First-principles data

ordered Hf0.25Ti0.75N in P4/mmm, #123 | GGA-PBEsol | near-Fermi-level density of states (DOS, window half-width ≈ 0.2 eV) 0.415 states/eV per atom
MgCd3S2Se2 in P3m1, #156 | PET-OMAD-S (machine-learned potential) | incompressibility 53 GPa
Zr4GeAlC2 in P-6m2 | LAK | near-Fermi-level density of states (DOS, window half-width ≈ 0.2 eV) 0.355 states/eV per atom
TiVSi2 in R-3m, #166 | PET-MAD-S 1.6 (machine-learned potential) | min. optical phonon freq. at Γ (imag. as negative) 231.5 cm-1
AlBN2 in Pmc21, #26, +3% uniaxial strain along [100] | GGA-PBEsol | atomic volume 8.2 Å3/atom
BaPdZnAs2 in C2/m, #12, +2.4% biaxial strain in the (001) plane, other dimensions held | revPBE | computed band gap 0.00 eV
YbZn2Sb2 in P-3m1, #164, on the lattice of YbMg2Sb2 | GGA-PBEsol | incompressibility 29 GPa
CoCu in P3m1, #156 | WC | near-Fermi-level density of states (DOS, window half-width ≈ 0.2 eV) 0.593 states/eV per atom | average v_F 4.321 10⁵ m/s | spin polarization near the Fermi level -43.10 % | highest spin moment of any atom 1.592 Bohr magnetons
zinc-blende Si0.5Ge0.5 | SevenNet-0 (machine-learned potential) | atomic volume 21.9 Å3/atom
Ga5AlP5Sb in P3m1 | GGA-PBEsol | ρ_calc 4.211 g cm⁻³ | mean nearest-neighbor separation 2.381 Å | cell parameter a 3.913 Å | unit-cell parameter c 19.40 Å | mean distance between the phosphorus site and the 4 closest atoms 2.378 Å
CaZnO2 in R-3m, #166, at 12 GPa | GGA-PBEsol | atomic volume 10.6 Å3/atom
SiC in P-6m2, +1% uniaxial strain along [1-100] | GFN1-xTB (tight binding) (remark: without LO-TO splitting) | highest-frequency Γ mode without LO–TO splitting 876 cm-1; vs experiment: unstrained SiC (3-layer polytype, F-43m): highest zone-centre phonon = 795 cm⁻¹ (Raman)
Ga2Se2Te in R-3m, #166 | rev-vdW-DF2 | computed band gap 0.00 eV
ordered Sn0.25Ge0.75 in Cmcm, #63 | PET-OMat-S (machine-learned potential) | min. optical phonon freq. at Γ (imag. as negative) 39.05 cm-1
Ga3PAsSb in Imm2, #44 | HSE06@PBE | computed band gap 1.00 eV
MnFe2Ni9 in Cmmm, #65 | BLYP (remark: doubtful: it includes the strain energy of another functional's geometry) | formation energy -0.07 eV/atom
Cd2BeS2Se in P3m1 | MS2 (remark: doubtful: it includes the strain energy of another functional's geometry) | formation energy -0.65 eV/atom
Ba2TiSnO6 in Pmm2, #25 | PET-OMat-S (machine-learned potential) | atomic volume 14.1 Å3/atom
Ga3SbAs2 in I-4m2, #119 | HSEsol | computed band gap 0.47 eV
RuNiCu3 in I4mm | GGA-PBEsol | atomic volume 11.6 Å3/atom
Cu2ZnO4 in I41/amd, #141, +2% biaxial strain in the (110) plane | GGA-PBE | cell parameter a 5.494 Å | unit-cell parameter c 11.03 Å | ρ_calc 5.121 g cm⁻³ | mean nearest-neighbor separation 1.880 Å | minimum first-shell distance around Cu 1.861 Å | longest Cu–X distance (X = first-shell neighbor) 1.866 Å
HfTiZr2O8 in P-42m, #111, +3% uniaxial strain along [001], other dimensions held | GW (G₀W₀@PBE) | computed lowest direct band-gap energy E_dir 4.890 eV
Al2GaP3 in Cm, #8 | GFN1-xTB (tight binding) | energy relative to the Imm2 ordering 1.885 meV/atom
ordered AlP0.25As0.75 in Amm2, #38 | SevenNet-l3i5 (machine-learned potential) | incompressibility 72 GPa